## ordered W0.875Mo0.125Se2 [No. 187]
AMSET without the carriers' screening of phonons (r²SCAN's bands fitted to HSE06's, with spin-orbit coupling) results
mobility of holes at 300 K by AMSET: 1047 cm²/(V s)
peak power factor with holes at 300 K by AMSET: 33.6 μW/(cm K²)
Seebeck coefficient with 10¹⁹ holes per cm³ at 300 K by AMSET: 357 μV/K
peak figure of merit with holes at 300 K for an assumed lattice: 0.72
mobility of holes at 300 K by AMSET along the second-best axis: 1381 cm²/(V s)
share of polar phonons in the pure crystal's scattering of holes at 300 K: 65 %

## YHf3N4 [Cmmm]
DFT-PBEsol results
density: 11.79 g/cm³
energy above competing phases: 27 meV/atom
states at Fermi level: 0.26 per eV per atom

## ordered Hg0.5Cd0.5O [No. 12]
r²SCANh results
electronic permittivity: 4.77
lowest optical vibration at Γ: 84 cm⁻¹
highest vibration at Γ, with the longitudinal shift: 719 cm⁻¹

## GaAuCa6 [No. 11]
DFT (r2SCAN) results
density: 3.17 g/cm³
energy above competing phases: 22 meV/atom
cohesive energy: 2.74 eV/atom
states at Fermi level: 0.73 per eV per atom

## ZnNdCsTe3 [No. 63], (010) surface plane
r²SCAN+rVV10 results
remark: 4f levels left out
ionization potential: 3.1 eV

## tetragonal lanthanum vanadate
DFT (r2SCAN) results
volume: 15 Å³ per atom
experiment: LaVO4 (P21/c): volume 13.90 Å³/atom (293 K, diffraction)

## NiBi2O6 [No. 136]
r²SCAN+U results
remark: without scattering by spins
lattice thermal conductivity along a at 300 K by the Boltzmann equation in r2SCAN+U: 10.79 W/(m K)
lattice thermal conductivity along b at 300 K by the Boltzmann equation in r2SCAN+U: 10.79 W/(m K)
lattice thermal conductivity along c at 300 K by the Boltzmann equation in r2SCAN+U: 11.25 W/(m K)
lattice thermal conductivity in its best direction at 300 K by the Boltzmann equation in r2SCAN+U: 11.25 W/(m K)
mean lattice thermal conductivity with one isotope of each element at 300 K by the Boltzmann equation in r2SCAN+U: 10.98 W/(m K)

## chalcopyrite zinc germanium phosphide [No. 122]
Boltzmann equation in r²SCAN+rVV10 results
share of the lattice thermal conductivity that is tunnelling between modes at 300 K by the Boltzmann equation in r2SCAN: 0.48 %
ratio of the best direction's lattice thermal conductivity to the worst's at 300 K by the Boltzmann equation in r2SCAN: 1.03
lattice thermal conductivity in its worst direction at 300 K by the Boltzmann equation in r2SCAN: 42.58 W/(m K)
mean width of the phonons, as a share of their frequency, at 300 K by the Boltzmann equation in r2SCAN: 0.66 %
mean lattice thermal conductivity in r2SCAN with dispersion forces at 300 K: 43.5 W/(m K)
experiment: thermal conductivity 36 W/(m K) (chalcopyrite, single crystal)